Computed values

crystal & symmetry & system & method & K_0 [GPa] & measured \\
\hline
Pd6ZnBBi & P-6 & - & SevenNet-l3i5 (machine-learned potential) & 139 & - \\
Fe3CoPd3Ni5 & Pmm2 & - & EAM (force field) & 151 & - \\
cubic perovskite potassium lead tribromide & - & - & SevenNet-l3i5 (machine-learned potential) & 19 & - \\
Si5 Sn1 & P2/m & - & PET-OMAD-S (machine-learned potential) & 76 & - \\
C3 Ge1 Si2 & P6_3mc & - & PET-OMat-S (machine-learned potential) & 195 & - \\
Al1 Mo1 Ru2 & Fm-3m & - & PET-MAD-S 1.6 (machine-learned potential) & 220 & - \\
ordered SnGe0.5Si1.5N4 & Pm & - & SevenNet-0 (machine-learned potential) & 139 & - \\
wurtzite lithium fluoride & P6_3mc & - & DFT (PBE) & 52 & LiF (Fm-3m): bulk modulus 66.7 GPa (length change) \\
Nb1 O2 Se1 Sr1 & P4/mmm & - & DFT (LDA) & 135 & - \\
CsHgBr3 & Pm-3m & - & DFT (PBEsol) & 29 & - \\
Bi1 Sb1 Se3 & R3m & - & PET-OMAD-S+D3(BJ) (machine-learned potential) & 49 & - \\
CsCl-type PtAl & - & - & optB88-vdW & 173 & - \\
S1 Se1 W1 & R3m & - & DFT (LDA) & 66 & - \\
Au3 Ni1 & Pm-3m & fixed Pt3Ni cell & SevenNet-0 (machine-learned potential) & 265 & - \\
ordered Sn0.4Si0.6C & R3m & - & PET-OMAD-S (machine-learned potential) & 173 & - \\
barium indium tantalate & P4/mmm & - & PET-OMat-S (machine-learned potential) & 133 & - \\
CdCu3S3Se & Amm2 & - & PET-MAD-S 1.6 (machine-learned potential) & 74 & - \\
β-cobalt & - & - & DFT (PBEsol) & 242 & bulk modulus 182 GPa (300 K) \\
Cd2 Hg1 S6 Zn3 & P3m1 & - & MACE-MPA-0+D3(BJ) (machine-learned potential) & 64 & - \\
K2 O6 Sb1 Ta1 & Fm-3m & - & DFT (PBE) & 154 & - \\
lithium bromide & F-43m & - & SevenNet-0 (machine-learned potential) & 21 & LiBr (Fm-3m): bulk modulus 23.8 GPa \\
N4 O1 S1 Zr4 & Cm & - & SevenNet-0+D3(BJ) (machine-learned potential) & 71 & - \\
ordered Hg0.5Zn0.5Se0.5Te0.5 & P3m1 & - & DFT (PBEsol) & 48 & - \\
Co1 Ni1 Ru1 & I4mm & - & MACE-MPA-0 (machine-learned potential) & 227 & - \\